{"formula": "Ta5Ga3", "sg": "I4/mcm", "case": "(100) surface", "xc": "r2SCAN meta-GGA", "γ_surf [J/m²]": 2.73}
{"formula": "K2Mo3O10", "sg": "C2/c, No. 15", "xc": "r2SCAN meta-GGA", "atomic volume [Å^3/atom]": 16.3, "lab value": "volume = 16.02 Å³/atom (diffraction)"}
{"formula": "Dy2CuGe2O8", "sg": "Cm, No. 8", "xc": "r2SCAN meta-GGA", "elastic shear modulus [GPa]": 34, "Young's modulus E [GPa]": 93}
{"formula": "LiSO3Cl", "sg": "C2/m, No. 12", "xc": "r2SCAN meta-GGA", "ΔEf [eV/atom]": -1.56}
{"formula": "PdIn2(111) surface", "sg": "Fm-3m, No. 225", "xc": "r2SCAN+rVV10", "γ_surf [J/m²]": 1.04}
{"formula": "Ti2V4O9", "sg": "C2/c, No. 15", "xc": "r2SCAN+U+rVV10", "remark": "the magnetic order is undecided", "net magnetization [μB per atom]": 0.00}
{"formula": "Y4TiN5", "sg": "I4, No. 79", "xc": "r2SCANh", "computed band-gap energy [eV]": 0.00}
{"formula": "LiNd(SeO4)2", "sg": "P-1, No. 2", "xc": "r2SCAN meta-GGA", "bulk modulus K [GPa]": 55}
{"formula": "CdSiP2", "sg": "I-42d", "xc": "derived from HSE06, and from the study of doping limits (r2SCAN, against HSE06's band edges)", "separation of the n-type and p-type Fermi-level pinning energies [eV]": 2.17}
{"formula": "orthorhombic CaZrO3", "sg": "Pnma, No. 62", "xc": "r2SCAN meta-GGA", "electronic contribution to the dielectric constant": 4.26, "min. optical phonon freq. (Γ point) [cm⁻¹]": 91, "highest zone-centre phonon wavenumber with the longitudinal-optical (LO) correction [cm⁻¹]": 770}
{"formula": "Al2SiTe(112) surface", "sg": "P-4m2, No. 115", "xc": "band alignment in G0W0 (on r2SCAN's bands)", "remark": "about 0.4 eV more on a face of like energy", "E_vac − E_VBM at the G0W0 level [eV]": 5.85, "E_vac − E_CBM (G0W0, most stable face) [eV]": 4.69}
{"formula": "pyrochroite Mn(OH)2", "xc": "r2SCAN+U+rVV10", "bulk modulus K [GPa]": 58, "lab value": "bulk modulus = 41 GPa (powder, neutron diffraction under pressure)"}
{"formula": "BaPdGa", "sg": "P2_13, No. 198", "xc": "r2SCAN meta-GGA", "bulk modulus K [GPa]": 49}
{"formula": "Nd6OsTe2", "sg": "P-62m, No. 189", "xc": "r2SCAN+rVV10", "ρ_calc [g cm⁻³]": 8.38, "formation energy ΔEcp relative to the most competing phases [meV/atom]": -1, "DOS at EF [per eV per atom]": 0.78}
{"formula": "CrVO4-III", "case": "neutral O-site vacancy (v_O)", "xc": "r2SCAN+U", "total magnetic moment change ΔM upon vacancy formation [μ_B]": 2}
{"formula": "LaYTe3", "sg": "Fddd", "xc": "a search for surface states (r2SCAN)", "remark": "may differ on a face or cut of like energy", "computed total extent of surface states into the band gap [eV]": 0.03, "computed band gap narrowing due to occupied surface states [eV]": 0.03, "computed energy depth to which empty surface states extend into the bandgap [eV]": 0.00}
{"formula": "Ba2CaO3", "sg": "P-3m1, No. 164", "case": "Li at an interstitial site (Li_i)", "xc": "the study of a defect (r2SCAN, against HSE06's band edges)", "defect formation energy at mid-gap under the most favorable growth conditions [eV]": -1.00, "interstitial E_f at EF = Eg/2 (elemental chemical potential) [eV]": -1.25}
{"formula": "Sr7Cu8MgO16", "sg": "C2/m, No. 12", "xc": "HSEsol", "computed band-gap energy [eV]": 2.03}
{"formula": "LiRu3Al4", "sg": "Pmmm, No. 47", "xc": "r2SCAN meta-GGA", "net magnetization [μB per atom]": 0.00}
{"formula": "β-HgO2(010) surface", "xc": "the study of adsorption in HSE06 (starting from r2SCAN's structures)", "hybrid-DFT (HSE06) adsorption energy for *H [eV]": -1.46}
{"formula": "MgMn2O4", "sg": "I41/amd", "xc": "r2SCAN meta-GGA", "maximum local magnetic moment [μ_B]": 3.24, "spontaneous magnetization [T]": 0.00, "energy of the lowest non-ferromagnetic order relative to the ferromagnetic state [meV per magnetic atom]": -70, "lab value": "MgMn2O4 (phase not stated): saturation moment per atom = 0.029 μB (4.2 K, approximate)"}
{"formula": "ordered Mg0.2Cd0.8O", "sg": "P3m1, No. 156", "xc": "DD-RSH-CAM with spin-orbit coupling", "computed difference between the lowest direct and fundamental band gaps (E_dir − Eg) in DD-RSH-CAM [eV]": 0.00}
{"formula": "orthorhombic PrGaO3(121) surface", "xc": "r2SCAN meta-GGA", "remark": "4f levels left out", "ionisation energy [eV]": 6.56}
{"formula": "CeIrSiN", "sg": "P4/nmm, No. 129", "xc": "r2SCAN meta-GGA", "ΔEf [eV/atom]": -1.40}